Computed values

Calculations on hcp Cd in P63/mmc, hexagonal with SevenNet-0 (machine-learned potential) yield a wavenumber of the lowest-lying optical phonon at the Brillouin zone centre (negative if imaginary) of 17.90 cm⁻¹.

Calculations on Ge1 Li2 O6 W1 in R-3, rhombohedral with HSE06@PBE yield a calculated electronic band gap of 4.27 eV.

Calculations on Cr2 Fe1 O4 in Fd-3m, cubic (-1% uniaxial deformation along [110]) with PBEsol yield a maximum atom-resolved spin moment of 3.007 Bohr magnetons, a total energy per atom referenced to zero strain of 0.602 meV atom⁻¹ and a uniaxial stress (tension positive) of -1.954 GPa.

With PBEsol, we obtain for rock-salt YBi in Fm-3m, cubic an average DOS within approximately ±0.2 eV of the Fermi level of 0.154 states/eV per atom and a mean Fermi velocity ⟨v_F⟩ of 7.401 10⁵ m/s.

Calculations on cubic perovskite BaGeO3 in Pm-3m with HSE06 yield a calculated direct band gap of 0.524 eV.

Calculations on Au2 La3 Li1 O6 in C2/m, monoclinic with MACE-MPA-0 (machine-learned potential) yield a compression modulus of 82 GPa.

With HSEsol, we obtain for CdMnSSe in Cm (+3.6% shear strain between [010] and [001]) a calculated electronic band gap of 2.25 eV.

With PBE, we obtain for Mn1 S1 in Cmc21, orthorhombic (-1.5% uniaxial deformation along [100]) a maximum atom-resolved spin moment of 4.029 Bohr magnetons, a total energy per atom referenced to zero strain of 0.825 meV atom⁻¹ and a uniaxial stress (tension positive) of -0.786 GPa. Measurements on unstrained Mn1 S1 (α, Fm-3m) find an ordered moment of 5 μB (for Mn, low temperature, neutron diffraction).

With PBE, we obtain for Au1 Cl6 Cs2 Na1 in I4/mmm, tetragonal (at a pressure of 3 GPa) an electron effective mass m* of 1.07 m_0.

Calculations on Zr4TiO10 in R-3m with PBEsol yield an electron effective mass m* of 2.65 m_0.

With PBEsol, we obtain for Al1 Fe3 Ge1 in Pm-3m, cubic a calculated electronic band gap of 0.00 eV.

Calculations on Na2Cd3Te4 in P-43m (at 1 GPa) with PBEsol (remark: without LO-TO splitting) yield a highest optical phonon frequency at Γ of 237 cm⁻¹.

With MS2, we obtain for I6 Pb2 Sn1 in P3m1, trigonal (+3% biaxial strain parallel to (0001)) an electron effective mass m* of 0.44 m_0.

Calculations on C1 N2 Ta3 in Ima2, orthorhombic with LDA (remark: doubtful: it includes the strain energy of another functional's geometry) yield a formation enthalpy of -1.31 eV/atom.

Calculations on ordered MgGe0.5Si0.5O3 in Cc, monoclinic with LDA (remark: doubtful: it includes the strain energy of another functional's geometry) yield a formation enthalpy of -2.75 eV/atom.

With r2SCAN, we obtain for antifluorite Mg2Sn in Fm-3m, cubic a Hill-averaged shear modulus G_H of 35.30 GPa, an E_VRH of 84.49 GPa, a C11 of 86.93 GPa, a C12 of 26.21 GPa, a C44 of 39.04 GPa and a Poisson's ratio (Voigt–Reuss–Hill average) of 0.197. In the lab, Mg2Sn (Fm-3m) shows a shear modulus of 34.2 GPa (Voigt average from measured stiffnesses), a C11 of 82.4 GPa (sound velocities), a C12 of 20.8 GPa (300 K) and a C44 of 36.6 GPa (sound velocities).

With HSE06@PBE, we obtain for Al1 As1 Ga5 P5 in Cm, monoclinic (under biaxial strain of +1% in the (001) plane, other dimensions fixed) a calculated electronic band gap of 1.17 eV.

Calculations on 2H graphite (C) with r²SCAN+rVV10 yield a length of lattice vector a of 2.457 Å, a c-axis length of 6.671 Å, a theoretical density of 2.287 g cm⁻³, an avg. NN distance r_NN of 1.419 Å, a minimum distance from C to its nearest neighbors of 1.419 Å and a largest C–ligand distance in the first coordination shell of 1.419 Å. Measurements on it find a = 2.461, c = 6.701 Å (hexagonal, 293 K) and a density of 3.52 g/cm³ (hexagonal diamond (lonsdaleite, 2H), theoretical density from lattice constants).

Calculations on Pb1 Se2 Sn1 in Pmm2, orthorhombic with LAK (remark: doubtful: it relaxed to a cell whose proportions differ from the given one's by over 8%) yield a cell volume per atom of 31.7 Å^3/atom.

With PBE, we obtain for Ge1 O8 Sn2 Zr1 in Pmm2, orthorhombic a theoretical density of 6.368 g cm⁻³, a length of lattice vector b of 3.661 Å and a c-axis length of 11.12 Å.

With PBEsol, we obtain for O8 V3 Zr1 in C2/m, monoclinic a length of lattice vector a of 9.142 Å, a length of lattice vector b of 5.915 Å, a c-axis length of 4.620 Å, a theoretical density of 4.946 g cm⁻³, an avg. NN distance r_NN of 1.923 Å and an interaxial angle β in the conventional cell of 90.80 deg.

Calculations on Co1 Cu1 Ni2 in P4mm, tetragonal with MACE-MPA-0 (machine-learned potential) yield a cell volume per atom of 11.2 Å^3/atom.

Calculations on TiTaRu2 in P4/mmm with PBEsol yield a compression modulus of 251 GPa.

Calculations on Al2 O6 Pb1 Zr1 in I-42m, tetragonal (at a pressure of 20 GPa) with revTPSS yield a calculated direct band gap of 2.567 eV.

Calculations on CrSe2 in P63/mmc (+2% biaxial strain in the (0001) plane) with r²SCAN+rVV10 yield a wavenumber of the lowest-lying optical phonon at the Brillouin zone centre (negative if imaginary) of 24.90 cm⁻¹.

Calculations on Hg3 S1 Te2 in P-3m1, trigonal (same cell size and shape as Cd3STe2) with PBEsol yield an average DOS within approximately ±0.2 eV of the Fermi level of 0.483 states/eV per atom.

Calculations on C2 Cr1 Ta1 in P-6m2, hexagonal with CHGNet 0.3.0 (machine-learned potential) yield a cell volume per atom of 11.5 Å^3/atom.

Calculations on Al2 As3 N1 Sc2 in I4/mmm, tetragonal with PBEsol yield a compression modulus of 101 GPa.

Calculations on ordered Mg0.25Cd0.5Hg0.25Se in Pmm2, orthorhombic (+1.5% uniaxial deformation along [010]) with HSE06@PBE yield a calculated direct band gap of 1.218 eV.

With PBE+U, we obtain for Li1 Mn1 Mo2 O8 in C2/c, monoclinic a maximum atom-resolved spin moment of 3.870 Bohr magnetons.

With PET-OMat-S (machine-learned potential), we obtain for perovskite KCoF3 in Pm-3m (remark: not the ground state) a cell volume per atom of 14.0 Å^3/atom. Experiment gives it a volume of 13.49 Å³/atom (diffraction).

Calculations on Co2PtNiSi4 in Pm (+2.4% uniaxial strain along [010]) with r2SCAN yield an average DOS within approximately ±0.2 eV of the Fermi level of 0.167 states/eV per atom, a total energy per atom referenced to zero strain of 3.800 meV atom⁻¹ and a uniaxial stress (tension positive) of 4.444 GPa.